Calculated properties

Calculations on V5Ga (space group Cmmm) (on the lattice of V5Si) with DFT (PBEsol) (remark: without LO-TO splitting) yield a top zone-centre optical mode of 345 cm⁻¹.
Calculations on NbMo (space group Cmmm) with r2SCAN meta-GGA (remark: without LO-TO splitting) yield a top zone-centre optical mode of 246 cm⁻¹.
Calculations on tetragonal MgO3Zn2 (space group P-4m2, No. 115) with DFT (PBEsol) (remark: without LO-TO splitting) yield a top zone-centre optical mode of 616 cm⁻¹.
Calculations on monoclinic ordered Al0.5Sc0.5N (space group C2/m, No. 12) (+1.5% (100) biaxial strain) with r2SCAN meta-GGA (remark: without LO-TO splitting) yield a top zone-centre optical mode of 761 cm⁻¹.
With PET-OMat-S (machine-learned potential), we obtain for Ag2In2Se3S (space group Pm) (-1% uniaxial strain along [010]) (remark: without LO-TO splitting) a top zone-centre optical mode of 317 cm⁻¹.
With DFT (PBEsol), we obtain for Sn2CuIn (space group P4/mmm) (remark: without LO-TO splitting) a top zone-centre optical mode of 134 cm⁻¹.
Calculations on tetragonal AlMo2 (space group I4/mmm, No. 139) with PET-MAD-S 1.6 (machine-learned potential) (remark: without LO-TO splitting) yield a top zone-centre optical mode of 319 cm⁻¹.
Calculations on Cs3Li3Bi2 (space group R-3m) with DFT (PBEsol) (remark: without LO-TO splitting) yield a top zone-centre optical mode of 416 cm⁻¹.
With r2SCAN meta-GGA, we obtain for cubic SeZn (under an applied pressure of 0.5 GPa) (remark: without LO-TO splitting) a top zone-centre optical mode of 207 cm⁻¹. In the lab, SeZn (zinc blende, F-43m) at ambient pressure shows a highest zone-centre phonon of 205 cm⁻¹ (powder, 300 K, Raman scattering).
Calculations on rhombohedral Pd3PtSc2 (space group R-3m, No. 166) with SevenNet-l3i5 (machine-learned potential) (remark: without LO-TO splitting) yield a top zone-centre optical mode of 310 cm⁻¹.
Calculations on tetragonal Hf3NiRu2 (space group P4/mmm, No. 123) with SevenNet-l3i5 (machine-learned potential) (remark: without LO-TO splitting) yield a top zone-centre optical mode of 180 cm⁻¹.
With DFT (PBEsol), we obtain for rhombohedral HgPb6S6Se (space group R3m, No. 160) (remark: without LO-TO splitting) a top zone-centre optical mode of 243 cm⁻¹.
Calculations on triclinic Br2NbS2 (space group P-1, No. 2) with rVV10 (remark: without LO-TO splitting) yield a top zone-centre optical mode of 554 cm⁻¹.
With HISS, we obtain for tetragonal CaNi2Zr2 (space group I4/mmm, No. 139) (using the CaZr2Ir2 cell parameters) (remark: without LO-TO splitting) a top zone-centre optical mode of 205 cm⁻¹.
Calculations on tetragonal ordered HgS0.25Se0.25Te0.5 (space group I-42m, No. 121) with DFT (PBEsol) (remark: without LO-TO splitting) yield a top zone-centre optical mode of 234 cm⁻¹.
With DFT (PBEsol), we obtain for orthorhombic ordered Sn0.1Si0.9 (space group Imm2, No. 44) (remark: without LO-TO splitting) a top zone-centre optical mode of 498 cm⁻¹.
Calculations on tetragonal ordered Hf1.5Ti0.5Rh (space group P4mm, No. 99) (-2.25% biaxial (001) strain at constant perpendicular cell length) with DFT (PBEsol) (remark: without LO-TO splitting) yield a top zone-centre optical mode of 285 cm⁻¹.
With r2SCAN meta-GGA, we obtain for zinc-blende CdSe (-1% (110) biaxial strain) (remark: without LO-TO splitting) a top zone-centre optical mode of 167 cm⁻¹. Experiment gives unstrained CdSe (zincblende, F-43m) a zone-centre TO phonon of 169 cm⁻¹ (300 K).
Calculations on VNi2Si3 (space group P-4m2) with r2SCAN meta-GGA (remark: without LO-TO splitting) yield a top zone-centre optical mode of 382 cm⁻¹.
With HSE06 hybrid DFT, we obtain for cubic Fe2MnSi (space group Fm-3m, No. 225) (remark: doubtful: the cells may be in different spin or electronic states, so their differences needn't come from the stated change; without LO-TO splitting) a top zone-centre optical mode of 519 cm⁻¹.
Calculations on V2WO8 (space group Cm) with MACE-MPA-0 (machine-learned potential) (remark: without LO-TO splitting) yield a top zone-centre optical mode of 927 cm⁻¹.
With r2SCAN meta-GGA, we obtain for HfO2 (space group P42/nmc) (at 5 GPa) (remark: without LO-TO splitting) a top zone-centre optical mode of 702 cm⁻¹. When HfO2 (P21/c) at ambient pressure is measured, the highest zone-centre phonon is 773 cm⁻¹ (Raman scattering).
With DFT (PBEsol), we obtain for cubic AsRhTe (space group P2_13, No. 198) (remark: without LO-TO splitting) a top zone-centre optical mode of 248 cm⁻¹.
Calculations on MgCu2SiSe4 (space group I-42m) with DFT (PBEsol) (remark: without LO-TO splitting) yield a top zone-centre optical mode of 403 cm⁻¹.
With DFT (PBEsol), we obtain for Ni3Zn3Ga (space group R-3m) (remark: without LO-TO splitting) a top zone-centre optical mode of 292 cm⁻¹.
With r2SCAN meta-GGA, we obtain for L12 CrPd3 (space group Pm-3m, No. 221) (remark: not the ground state; without LO-TO splitting) a top zone-centre optical mode of 218 cm⁻¹.
Calculations on triclinic As2Cd2Ge2P2PbSn (space group P1, No. 1) (+0.8% (100) biaxial strain) with MACE-MPA-0 (machine-learned potential) (remark: without LO-TO splitting) yield a top zone-centre optical mode of 283 cm⁻¹.
Calculations on tetragonal Al2FeRh (space group P4/mmm, No. 123) with DFT (PBEsol) (remark: without LO-TO splitting) yield a top zone-centre optical mode of 395 cm⁻¹.
Calculations on In2GaAl3P6 (space group P-4m2) with PET-OMAD-S+D3(BJ) (machine-learned potential) (remark: without LO-TO splitting) yield a top zone-centre optical mode of 457 cm⁻¹.
With N12, we obtain for tetragonal AlZnZr (space group I4mm, No. 107) (remark: without LO-TO splitting) a top zone-centre optical mode of 262 cm⁻¹.
Calculations on orthorhombic CoGe2 (space group Cmce, No. 64) (+3% (100) biaxial strain) with r2SCAN meta-GGA (remark: without LO-TO splitting) yield a top zone-centre optical mode of 278 cm⁻¹.
With DFT (PBEsol), we obtain for rhombohedral Br6CsIn2Y (space group R3, No. 146) (using the CsLaIn2Br6 cell parameters) (remark: without LO-TO splitting) a top zone-centre optical mode of 175 cm⁻¹.